Q: What does DFT (PBEsol) give for NbZr2N3 (P-3m1) (biaxial ε_∥ = -2%, (0001) plane)?
A: The strain normal to the (0001) plane is 1.992 %.

Q: What does DFT (PBEsol) give for CuLi4AsF3 (P6/mmm) ([0001]–[11-20] shear strain: +3.6%)?
A: The mean distance to the nearest neighbour is 1.980 Å, the shortest distance from Li to its first shell of neighbours is 1.841 Å and the longest distance from Li to its first shell of neighbours is 1.864 Å.

Q: What does DFT (PBE) give for ZrCo6Tl6 (Immm)?
A: The net magnetic moment is 0.00 μB per atom.

Task: estimate the r²SCAN+rVV10 result for Co2Mo (Fd-3m) (remark: doubtful).
Answer: bulk modulus 229 GPa

Task: estimate the DFT (PBEsol) result for CrTiN2 (R-3m) (under 6 GPa).
Answer: lattice constant a 2.962 Å, lattice constant c 13.71 Å, density 6.115 g/cm³, mean distance to the nearest neighbour 2.046 Å, shortest distance from N to its first shell of neighbours 2.036 Å and longest distance from N to its first shell of neighbours 2.078 Å

Q: What does r2SCAN meta-GGA give for CuRuNb2 (P4/mmm) (uniaxial strain ∥ [001]: -3%, transverse dimensions constant)?
A: The mean distance to the nearest neighbour is 2.693 Å, the shortest distance from Cu to its first shell of neighbours is 2.691 Å and the longest distance from Cu to its first shell of neighbours is 3.007 Å.

Task: estimate the MEAM (force field) result for Pd4Y3 (R-3).
Answer: volume 20.3 Å³ per atom

Experiment gives LaCl3 (P63/m) an optical gap of 6.53 eV (10 K, luminescence excitation spectrum).
Q: What does HSE06 hybrid DFT give for hexagonal lanthanum(III) chloride?
A: The computed band gap is 5.65 eV.

Task: estimate the HSE06 hybrid DFT result for LuYMgO4 (I4mm).
Answer: computed smallest direct gap 4.966 eV

Q: What does B3LYP give for B4NAs3 (Pmm2)?
A: The computed band gap is 1.68 eV.

Task: estimate the Stillinger-Weber (force field) result for ordered HgS0.25Se0.25Te0.5 (Pm).
Answer: lowest optical phonon at the zone centre (negative if imaginary) 37.36 cm⁻¹

In experiments on unstrained Fe (γ, Fm-3m), the ordered moment is 0.7 μB (for Fe, neutron diffraction).
Task: estimate the DFT (PBE) result for iron (Fe) (I4/mmm) (biaxial ε_∥ = +2.4%, (001) plane).
Answer: density of states within about 0.4 eV of the Fermi level 1.453 states/eV per atom, highest zone-centre vibration of the computed cell 252.5 cm⁻¹, largest spin moment on one atom 1.596 μB, energy relative to the unstrained cell 17.65 meV/atom and mean in-plane stress, positive in tension 10.31 GPa

Q: What does rev-vdW-DF2 give for Sn3NiTe4 (R3m) (on the lattice of Pt3NiTe4)?
A: The mean distance to the nearest neighbour is 2.718 Å and the mean distance from the Sn site to its 6 nearest neighbours is 2.819 Å.

Task: estimate the r2SCAN meta-GGA result for VTaTi2ZrN5 (Imm2) (uniaxial strain ∥ [001]: -4.5%, transverse dimensions constant).
Answer: density of states within about 0.2 eV of the Fermi level 0.428 states/eV per atom, spin polarisation near the Fermi level 15.54 % and largest spin moment on one atom 1.719 μB

Q: What does rVV10 give for PtMoS2Te2 (P3m1)?
A: The formation energy is -0.21 eV per atom.

Task: estimate the PET-OMat-S (machine-learned potential) result for CoLa2SiO6 (P4/mmm).
Answer: lowest optical phonon at the zone centre (negative if imaginary) -51.58 cm⁻¹